Calculated properties

Task: estimate the PET-OMat-S (machine-learned potential) result for FePtGeSi (P21).
Answer: volume 13.8 Å³/atom

Q: What does PET-OMAD-S (machine-learned potential) give for Zn₂Mg₂STe₃ (Pm, No. 6)?
A: The volume is 27.9 Å³/atom.

Q: What does PET-MAD-S 1.6 (machine-learned potential) give for AlNi₄As₃ (P-6m2, No. 187)?
A: The volume is 13.9 Å³/atom.

Task: estimate the r²SCAN+D3(BJ) result for Ba2CdTeS6 (I4/m) (at 4.5 GPa) (remark: doubtful: it relaxed to a cell whose proportions differ from the given one's by over 8%).
Answer: volume 23.6 Å³/atom

Q: What does r2SCAN give for rock-salt SnAs?
A: The volume is 23.7 Å³/atom.

Q: What does r2SCAN give for CuRu₂ (Fm-3m, No. 225)?
A: The volume is 14.8 Å³/atom.

Q: What does LDA give for SiC₃ (Pmm2, No. 25)?
A: The volume is 11.2 Å³/atom.

Task: estimate the RPBE result for Cd₂AsCl (P3m1, No. 156) (remark: doubtful: it relaxed to a cell whose proportions differ from the given one's by over 8%).
Answer: volume 37.3 Å³/atom

Task: estimate the SevenNet-l3i5 (machine-learned potential) result for trigonal Te.
Answer: volume 35.4 Å³/atom
As measured, it has a volume of 33.77 Å³/atom (diffraction).

Q: What does PET-OMat-S (machine-learned potential) give for monoclinic SnCu₂S₃ (-2% (001) biaxial strain)?
A: The volume is 19.9 Å³/atom.
Experimentally, unstrained SnCu2S3 (Cc) has a volume of 20.06 Å³/atom (293 K, diffraction).

Q: What does rVV10 give for NbWS₂Te₂ (P3m1, No. 156)?
A: The volume is 23.3 Å³/atom.

Task: estimate the PBE result for cubic Laves phase SrPd2 (Fd-3m).
Answer: volume 20.8 Å³/atom
As measured, SrPd2 (Fd-3m) has a volume of 19.97 Å³/atom (diffraction).

Task: estimate the MACE-MPA-0 (machine-learned potential) result for Pd₂CaP₂ (I4/mmm, No. 139).
Answer: volume 17.0 Å³/atom

Task: estimate the PBE result for AlBAs₂ (R3m, No. 160).
Answer: volume 18.7 Å³/atom

Task: estimate the PET-OMAD-S (machine-learned potential) result for ZrZn₄Sb₂As₂ (P4/mmm, No. 123).
Answer: volume 21.7 Å³/atom

Q: What does PBE give for zinc-blende ZnS (F-43m, No. 216) (-1% (001) biaxial strain)?
A: The volume is 20.0 Å³/atom.
When unstrained ZnS (F-43m) is measured, the volume is 19.84 Å³/atom (diffraction).

Task: estimate the PBEsol result for BaPbTi2O6 (Pmm2) (+0.8% biaxial strain in the (010) plane).
Answer: volume 12.8 Å³/atom

Q: What does PBE give for Pb₈HgAu (C222, No. 21) (+3% (010) biaxial strain)?
A: The volume is 32.0 Å³/atom.

Task: estimate the MACE-MPA-0 (machine-learned potential) result for L12 Ni₃Cu (at a pressure of 2 GPa).
Answer: volume 11.1 Å³/atom

Task: estimate the GFN1-xTB (tight binding) result for AlGaIn₆N₈ (Pm, No. 6) (-1% (001) biaxial strain).
Answer: volume 15.9 Å³/atom

Q: What does PBEsol give for MnTaB₂ (Amm2, No. 38)?
A: The volume is 9.7 Å³/atom.

Task: estimate the MACE-MPA-0 (machine-learned potential) result for NaCl-type LaSb.
Answer: volume 35.3 Å³/atom
As measured, LaSb (Fm-3m) has a volume of 33.93 Å³/atom (diffraction).

Q: What does PBEsol give for Al₂Ga₅InN₈ (I-4m2, No. 119) (+1% (001) biaxial strain)?
A: The volume is 11.7 Å³/atom.

Task: estimate the PBEsol result for Ge3Si3N8 (Pm) (-3% biaxial strain in the (001) plane).
Answer: volume 11.2 Å³/atom